| formula | space group | measured | theory | remark | result |
|---|---|---|---|---|---|
| Mg4Ag3Au | R-3m | - | DFT (r2SCAN) | - | wavelength (dip in reflectance) 660 nm; reflectance (dip in reflectance) 70 % |
| KBaCuH4 | P21/m | - | DFT (r2SCAN) | - | electron density of states mass 1.8 m_e; effective density of conduction states at 300 K 6.1e+19 per cm³; distance to the next conduction band 0.00 eV; hole mass 2.4 m_e; hole density of states mass 3.6 m_e; effective density of valence states at 300 K 1.7e+20 per cm³ |
| NaTl3Mo2O8 | P-3m1 | - | DFT (r2SCAN) | - | volume 17.8 Å³/atom |
| C10H12N4O | P2/c | - | r2SCAN+rVV10 | - | electron density of states mass 2.1 m_e; effective density of conduction states at 300 K 7.7e+19 per cm³; distance to the next conduction band 0.54 eV; hole mass 2.2 m_e; hole density of states mass 2.5 m_e; effective density of valence states at 300 K 9.8e+19 per cm³ |
| Ba3GeTe4 | Pmn21 | - | r2SCAN+rVV10 | - | energy above hull 91 meV/atom; cohesive energy 4.12 eV/atom; density 5.04 g/cm³; formation energy with spin-orbit coupling -1.521 eV/atom |
| Gd3ZrO | Pm-3m | - | DFT (r2SCAN) | - | colour CIELAB (L*) 79; colour CIELAB (a*) 0.00; colour CIELAB (b*) 2; colour CIELAB (C*) 2 |
| YCo4Al | P-6m2 | YCo4Al (alloy, P6/mmm): saturation moment per atom = 0.7 μB (4 K, magnetisation to 9 T) | r2SCAN + SOC | - | magnetic anisotropy constant 2.13 MJ/m³; magnetic anisotropy energy 0.28 meV per magnetic atom; magnetic anisotropy field 7.2 T; magnetic hardness parameter 2.21; bound on the energy product 109 kJ/m³; spin magnetisation 0.74 T |
| Zr6Rh5Ir | Immm | - | DFT (r2SCAN) | - | states at Fermi level with spin-orbit coupling 0.80 per eV per atom; cohesive energy with spin-orbit coupling 6.33 eV/atom |
| ScMg2SnC | P4/mmm | - | DFT (r2SCAN) | - | electrons per atom (filled shells, C 2p) 4.0; band centre from the Fermi level (filled shells, C 2p) -2.26 eV |
| Sc4Cd3Al | P4/mmm | - | DFT (r2SCAN) | - | volume 21.2 Å³/atom |
| Ba3PbO4 | C2/m | - | DFT (r2SCAN) | - | mean Bader basin volume (Ba) 24.8 Å³; mean Bader basin volume (Pb) 25.6 Å³; mean Bader basin volume (O) 16.7 Å³ |
| Sc2ZrIn | I-4m2 | - | DFT (r2SCAN) | - | magnetic moment 0.00 μB/atom |
| Y2PdCu3 | Fmmm | - | DFT (r2SCAN) | - | mean Bader charge (Y) 1.72 e; mean Bader charge (Pd) -1.30 e; mean Bader charge (Cu) -0.71 e |
| Ti5O8 | P1 | - | r2SCAN+U | - | elastic constant (C11) 284 GPa; elastic constant (C12) 129 GPa; elastic constant (C13) 142 GPa; elastic constant (C22) 270 GPa; elastic constant (C23) 137 GPa; elastic constant (C33) 285 GPa |
| PdPt15Zn4 | P4/mmm | - | DFT (r2SCAN) | - | mean interband ε2 from 800 to 2500 nm 60 |
| Ir2Zn3Sn2 | P63/mmc | - | DFT (r2SCAN) | - | colour CIELAB (L*) 71; colour CIELAB (a*) 0.00; colour CIELAB (b*) -5; colour CIELAB (C*) 5 |
| U2Np3O10 | P-1 | - | r2SCAN+U | - | volume 13.5 Å³/atom |
| NaLi2TiF8 | P2/m | - | DFT (r2SCAN) | - | quadrupole coupling size (Li) 0.056 MHz; highest NQR line (Li) 0.028 MHz; field gradient Vzz (Ti) -1.03 ×10²¹ V/m²; field gradient's asymmetry (Ti) 0.49; quadrupole coupling size (Ti) 6.14 MHz; highest NQR line (Ti) 1.28 MHz |
| Pd4AuB | C2/c | - | DFT (r2SCAN) | metallic, and in good metals electrons carry most of the heat | bulk over shear modulus 3.61; longitudinal sound speed 4.36 km/s; transverse sound speed 1.96 km/s; mean sound speed 2.21 km/s; Debye temperature 272 K; minimum lattice thermal conductivity 0.78 W/(m K) |
| ScCuIn5 | P4/mmm | - | DFT (r2SCAN) | - | plasma frequency 5.45 eV; rms Fermi velocity 8.03 ×10⁵ m/s; resistivity times mean free path 14.3 ×10⁻¹⁶ Ω m²; lowest plasma frequency 5.26 eV; highest plasma frequency 5.54 eV; resistivity times mean free path along best axis 14.2 ×10⁻¹⁶ Ω m² |
| CeFe2Si2 | I4/mmm | - | DFT (r2SCAN) | - | unscreened plasma energy of free electrons 2.04 eV; least unscreened plasma energy over polarisations 1.91 eV; lowest plasmon 15.88 eV; sunlight absorbed by an opaque piece 46 %; daylight through a 10 nm film 29 %; width of hyperbolic range 0.00 eV |
| NbBr2F2 | Immm | - | hybrid DFT (HSE06) | - | theoretical band gap 2.86 eV |
| BaSrCuO4 | I4mm | - | DFT (r2SCAN) | - | elastic constant (C11) 198 GPa; elastic constant (C12) 68.3 GPa; elastic constant (C13) 62.3 GPa; elastic constant (C33) 186 GPa; elastic constant (C44) 45.0 GPa; elastic constant (C66) 63.8 GPa |
| C6H10N2O4 | Ibam | - | r2SCAN+rVV10 | - | electrons per atom (filled shells, N 2p) 4.2; band centre from the valence band top (filled shells, N 2p) -8.02 eV |